Calculated properties

formula & symmetry & method & result & measured \\
\hline
rock salt lead telluride & Fm-3m & HSEsol & static dielectric constant ε0 438.0 & static permittivity 400 (300 K, paraelectric; small-field value at 77 K about twice as large) \\
scheelite-type barium tungstate & I4_1/a & BLYP, under hydrostatic pressure & incompressibility 52 GPa & bulk modulus 57 GPa \\
red lead (Pb3O4) & - & B3LYP & calculated band-gap energy 2.44 eV & band gap 2.1 eV (n-type) \\
CeCoIn5 & P4/mmm & r2SCAN+D4 & volume per atom 22.7 Å3/atom & volume 22.80 Å³/atom (diffraction) \\